orthorhombic Mn₃V₂O₈, u: 3.5, double counting: following, bands: pbesol, kelvin: 600; PBEsol+DMFT at 600 K with U = 3.5 eV, paramagnetic; PM-state E_gap (DMFT): 2.17 eV; max. long-lived local moment m_z (DMFT, PM phase): 4.71 μ_B; largest unscreened (instantaneous) local moment along one axis within DMFT: 4.74 μ_B
rhombohedral ZrNI (R3̄m, rhombohedral); r2SCAN+rVV10; B_0: 51 GPa
half-Heusler LiCaAs (F4̄3m, cubic); DFT (r2SCAN); density: 2.76 g/cm³; E_compound − E_competing phases: 90 meV/atom; cohesive energy: 3.32 eV/atom
tetragonal CuMg₃O₄ (I4/mmm, tetragonal); DFT (r2SCAN) (remark: the magnetic order is undecided); max. atomic moment: 0.65 μ_B; magnetisation μ_0M: 0.16 T; energy gain of the FM state over the most stable alternative spin configuration: 1 meV per magnetic atom
monoclinic La₂SnTe (C2/c, monoclinic); r2SCAN+rVV10; G: 29 GPa; modulus of elasticity in tension: 74 GPa
LaScGe (I4/mmm); DFT (r2SCAN); B_0: 65 GPa
cubic Y₂Ru₂O₇ (Fd3̄m, cubic), bands: r2scan, kelvin: 600; r2SCAN+DMFT on the frontier bands at 600 K; instantaneous m_loc along one axis (DMFT, frontier bands): 1.97 μ_B
HgCd2Te2S (Cmc21); r2SCAN+rVV10; density: 6.32 g/cm³; E_compound − E_competing phases: 55 meV/atom; cohesive energy: 2.33 eV/atom
Cu(AsF6)F (Imma); r2SCAN+U; G: 13 GPa; modulus of elasticity in tension: 32 GPa
orthorhombic LaLuO₃ (Pnma, orthorhombic); DFT (r2SCAN); magnetization M: 0.0 μ_B/atom
hexagonal HfNiGa (101̄1) (P6̄2m, hexagonal), without spin polarization; DFT (r2SCAN); surface energy: 2.1 J/m²
monoclinic (HI)(I₂) (P2₁/c, monoclinic), (302̄) surface; r2SCAN+rVV10; surface energy: 0.1 J/m²
trigonal CaAs₂O₆ (P3̄1m, trigonal); AFQMC on the volume (with the RPA's size correction); bulk modulus K calculated with AFQMC: 124.4 GPa; AFQMC atomic volume: 11.40 A^3/atom; volume correction ΔV/V from AFQMC: -0.8 %
tetragonal ZnCN₂ (I4̄2d, tetragonal); hybrid DFT (HSE06); computed E_gap: 4.9 eV [experiment: band gap 4.32 eV (indirect gap)]
orthorhombic Sr₂Ta₂O₇ (Cmcm, orthorhombic); DFT (r2SCAN); density: 6.99 g/cm³; E_compound − E_competing phases: -11 meV/atom; cohesive energy: 6.91 eV/atom
BaSiF6 (R-3); DFT (r2SCAN); magnetization M: 0.0 μ_B/atom
Magnéli phase V₅O₉ (102̄); DFT (r2SCAN); electron work function: 5.0 eV
Ba2LaSbO6 (R-3); hybrid DFT (HSE06); volume: 16 A^3/atom
NdCdIn2 (P4/mmm); DFT (r2SCAN) (remark: 4f moments left out); magnetization M: 0.0 μ_B/atom
SrCrF4 (I4/mcm); G₀W₀@HSE06; G0W0/HSE06 lowest spin-allowed direct bandgap: 7.47 eV; energy separation between spin-up and spin-down conduction band minima from one-shot GW on HSE06: 0.75 eV; HSE06+G0W0 band gap: 6.71 eV; VBM spin splitting (G0W0, HSE06 starting point): 4.36 eV
MnCo3 (Fm-3m); DFT (r2SCAN); magnetization M: 2.3 μ_B/atom [experiment: Co0.75Mn0.25 (alloy, Fm-3m): saturation moment per atom 0.5 μB (magnetisation)]
rhombohedral CuFeO₃ (R3̄, rhombohedral); spin-polarised G₀W₀@HSE06 (with PBEsol+U's spin-orbit coupling added); conduction band edge spin splitting (HSE06+G0W0 with SOC): 1.35 eV; G0W0(HSE06) quasiparticle gap including SOC: 1.92 eV; E(lowest empty d) − E_CBM (G₀W₀/HSE06 + SOC): 0.00 eV
cubic NiBe₄Al (F4̄3m, cubic); the RPA on formation and cohesion (on r2SCAN's orbitals); cohesive energy in the random-phase approximation: 3.66 eV/atom; energy of formation from the elements within the RPA: -0.284 eV/atom
tetragonal CaMn₄Al₈ (I4/mmm, tetragonal); DFT (r2SCAN); max. atomic moment: 3.09 μ_B; magnetisation μ_0M: 0.00 T; abs(P(E_F)): 0.00 %; energy gain of the FM state over the most stable alternative spin configuration: -18 meV per magnetic atom